Computed values

[GW (G0W0@LDA)] Sr3O2Se in P-3m1, on the lattice of Sr3O2S: calculated band gap = 2.78 eV
[DFT (PBEsol)] WTa in No. 65, -4.5% uniaxial strain along [010], other dimensions held: softest optical mode frequency at q = 0 (negative if unstable) = 138.4 cm^-1
[HSE06 hybrid DFT] zirconium titanate in No. 65, +1.6% biaxial strain in the (100) plane: calculated minimum direct band gap = 3.643 eV [measured: unstrained ZrTiO4 (alloy, Pbcn): band gap = 3.65 eV (diffuse reflectance at room temperature)]
[DFT-LDA] Al3Mo5 in No. 140: formation enthalpy = -0.14 eV atom⁻¹
[DFT (PBE)] δ-WN in P-6m2: D(E) averaged from about 0.2 eV below to about 0.2 eV above EF = 0.517 states/eV per atom, average Fermi velocity = 7.007 10⁵ m/s
[AIREBO (force field)] C, sheet, +1% uniaxial strain in its plane, at right angles to a shortest lattice vector, other dimensions held: E_strained − E_unstrained = 2.578 meV/atom, uniaxial stress (tension positive) = 3.281 N/m
[HSE06@PBE] AlBN2 in No. 160, +1% biaxial strain in the (0001) plane: calculated minimum direct band gap = 5.394 eV
[revPBE] WGeO4 in P213 (remark: doubtful: it includes the strain energy of another functional's geometry): formation enthalpy = -1.68 eV atom⁻¹